Ti4AlN3 MAX phase, under biaxial strain of +0.8% in the (0001) plane by CHGNet 0.3.0 (machine-learned potential) => volume 11.5 Å³/atom [experiment: unstrained Ti4AlN3 (P63/mmc): volume 11.33 Å³/atom (diffraction)]
ZrHfS2Se2, sheet by PBE => ionization potential 5.88 eV
PbFCl-type ZrOS by PW91 => electron effective mass 0.42 m_e
ordered Ta0.5Nb0.5O2 in Cmmm, 2.5 GPa by PBE => calculated band gap 0.00 eV